Calculated properties

BiSbTe3 [P3m1], +3% [11-20] uniaxial strain / rev-vdW-DF2 / volume per atom: 34.0 Å³/atom
TiBiO3 [Pm-3m] / DFT-PBEsol / volume per atom: 12.0 Å³/atom
TiS2 [P4_2/nmc], external pressure of 8 GPa / PET-MAD-S 1.6 (machine-learned potential) / volume per atom: 17.2 Å³/atom [expt.: TiS2 (C2/m) at ambient pressure: volume = 39.12 Å³/atom (diffraction)]
MgZn3O4 [Amm2] / rigid-ion Morse (force field) / volume per atom: 12.3 Å³/atom
B3 AgCl / PET-OMAD-S (machine-learned potential) / volume per atom: 25.5 Å³/atom [expt.: AgCl (Fm-3m): volume = 21.33 Å³/atom (diffraction)]
BaGd2PtO5 [P4/mbm] / PBE+U / volume per atom: 14.8 Å³/atom [expt.: volume = 14.40 Å³/atom (diffraction)]
tetrataenite (NiFe) / CHGNet 0.3.0 (machine-learned potential) / volume per atom: 11.2 Å³/atom [expt.: volume = 11.49 Å³/atom (diffraction)]
h-MgO [P63/mmc], at 16 GPa / DFT-PBEsol / volume per atom: 10.0 Å³/atom [expt.: MgO (Fm-3m) at ambient pressure: volume = 9.34 Å³/atom (diffraction)]